Computed values

formula  space group  case  method  remark  result  expt.
Mg3CTe  Pm-3m  -2.4% biaxial strain in the (001) plane  HSE06@PBE  -  calculated smallest direct gap 1.162 eV  -
trigonal ordered CdS0.5Se0.5  P3m1, #156  under biaxial strain of -1% in the (0001) plane  PBE+D4  -  volume 26.8 Å³/atom  -
monoclinic RuRhAl2 intermetallic  P2/m, #10  ordered, space group P2/m  SevenNet-l3i5 (machine-learned potential)  -  shear modulus (Hill average) 73.58 GPa; Young's modulus (Hill average) 196.9 GPa; highest zone-centre vibration of the computed cell 327.6 cm⁻¹; energy relative to the Pm order -2.899 meV/atom; Poisson's ratio (Hill average) 0.338; longitudinal speed of sound in a polycrystal 6.157 km/s  -
orthorhombic Ni2PrBGe  Cmcm, #63  -  GGA-PBE  4f levels left out  calculated gap between filled and empty bands at the mesh's k-points, which can be wider than the band gap (0 if under 0.1 eV) 0.00 eV  -
tetragonal CsRb2Mn2F7 (cesium rubidium manganese fluoride)  I4/mmm, #139  -  PBE+U  -  formation energy -3.00 eV/atom  -
monoclinic SrRuO3 (strontium ruthenium oxide)  C2/m, #12  under biaxial strain of +2% in the (100) plane  GGA-PBE  -  longest distance from Ru to its first shell of neighbours 2.026 Å; strain normal to the (100) plane -2.929 %  -
orthorhombic ordered Zr0.25Hf0.75O2  C222, #21  -  GGA-PBE  doubtful: it includes the strain energy of another functional's geometry  formation energy -3.55 eV/atom  -
tetragonal AgBS2  I-42d, #122  -  GGA-PBEsol  doubtful: it includes the strain energy of another functional's geometry  formation energy -0.28 eV/atom  -
B2 ScMg  -  -  WC  -  calculated band gap 0.00 eV  -
trigonal BaCdSnH2 (barium cadmium tin hydride)  P3m1, #156  -  MACE-MPA-0 (machine-learned potential)  -  lowest optical phonon at the zone centre (negative if imaginary) 68.90 cm⁻¹  -
rhombohedral InBSb2  R3m, #160  at a pressure of 2 GPa  r²SCAN  -  density 6.439 g/cm³; mean distance to the nearest neighbour 2.413 Å; shortest distance from In to its first shell of neighbours 3.007 Å; longest distance from In to its first shell of neighbours 3.442 Å; change in volume -9.434 %  -
rock-salt HfC  Fm-3m  -  r²SCAN  -  Poisson's ratio (Hill average) 0.188; longitudinal speed of sound in a polycrystal 6.395 km/s; transverse speed of sound in a polycrystal 3.965 km/s; elastic Debye temperature 560.1 K  Poisson's ratio 0.17 (298 K, approximate value), Debye temperature 552 K (NaCl type, from elastic constants)
orthorhombic LuY2Ni2 intermetallic  Pnnm, #58  -  GGA-PBE  -  formation energy -0.38 eV/atom  -
tetragonal YSc2InN4 (yttrium scandium indium nitride)  P4mm, #99  -  GGA-PBEsol  -  hole mass (harmonic mean over directions) 0.380 m_e; shear modulus (Hill average) 120.0 GPa; Young's modulus (Hill average) 295.3 GPa; elastic constant C11 366.3 GPa; elastic constant C12 79.90 GPa  -
HfTi2O6  C222  -  GGA-PBEsol  -  lowest optical phonon at the zone centre (negative if imaginary) -37.94 cm⁻¹  -
cubic BaSnO3  Pm-3m  started as Pmmm  GGA-PBEsol  -  density 7.153 g/cm³; mean distance to the nearest neighbour 2.237 Å; lattice constant a 4.133 Å; shortest distance from Sn to another atom 2.066 Å  density 7.24 g/cm³, a = 4.11 Å (cubic)
Sr3HfZr2O9  P4/mmm  -  HSE  -  calculated smallest direct gap 5.302 eV  -
trigonal CoAg2Al3 intermetallic  P3m1, #156  spins antiparallel between neighbouring (0001) planes  GGA-PBEsol  -  net magnetic moment 0.00 μB/atom  -
trigonal PtCr2Se2Te4  P3m1, #156  -  GGA-PBE  -  net magnetic moment 0.57 μB/atom  -
trigonal ordered Si0.5Ge0.5  P3m1, #156  under biaxial strain of +0.75% in the (0001) plane  PET-OMAD-S (machine-learned potential)  -  lowest optical phonon at the zone centre (negative if imaginary) 67.67 cm⁻¹  -
orthorhombic ordered Sn0.5Ge0.5  Fmmm, #69  shear strain of +0.75% between the [010] and [100] directions  GGA-PBE  -  density of states within about 0.2 eV of the Fermi level 0.402 states/eV per atom; energy relative to the unstrained cell 0.147 meV/atom; shear stress 0.229 GPa  -
Sr2CuO3  Immm  +1.5% uniaxial strain along [010]  GGA-PBE  -  volume 15.0 Å³/atom  unstrained Sr2CuO3 (Immm): volume 14.54 Å³/atom (diffraction)
tetragonal Ni4RhRuMg2C2  I4/mmm, #139  -  PET-OMat-S (machine-learned potential)  -  bulk modulus 183 GPa  -
orthorhombic TaSrP2Cl  Ima2, #46  under biaxial strain of +3.6% in the (001) plane  r²SCAN  doubtful  density of states within about 0.2 eV of the Fermi level 0.068 states/eV per atom  -
ordered In0.5Ga0.5Te  -  2D sheet  rSCAN  doubtful  electron affinity 3.83 eV  -
monoclinic ordered InP0.875As0.125  Cm, #8  -  GGA-PBE  doubtful: it includes the strain energy of another functional's geometry  formation energy -0.12 eV/atom  -
trigonal InAsO4  P3_121, #152  at the lattice parameters of InPO4  HSE06@PBE  -  calculated smallest direct gap 4.221 eV  -
monoclinic CrMo3N2 (chromium molybdenum nitride)  C2/m, #12  at the lattice parameters of WMo3N2  LDA  doubtful  density of states within about 0.4 eV of the Fermi level 0.749 states/eV per atom  -
InAlN2  P3m1  +0.5% biaxial strain in the (0001) plane  GW (G0W0@PBE)  -  calculated band gap 1.53 eV  Al0.5In0.5N (alloy, wurtzite, P63mc): optical gap 2.56 eV (film, sputtered on sapphire, degenerate n-type 10^20-10^21 cm-3, Burstein-Moss shifted)
α-Ga2O3  R-3c  -  GFN1-xTB (tight binding)  -  volume 10.4 Å³/atom  Ga2O3 (C2/m): volume 10.44 Å³/atom (273 K, diffraction)
rhombohedral TiMg2GeO6  R3, #146  under biaxial strain of +0.8% in the (0001) plane  MACE-MPA-0 (machine-learned potential)  -  volume 10.5 Å³/atom  -
monoclinic V7Cr2Ni6 intermetallic  P2/m, #10  -  GGA-PBE  -  formation energy -0.14 eV/atom  -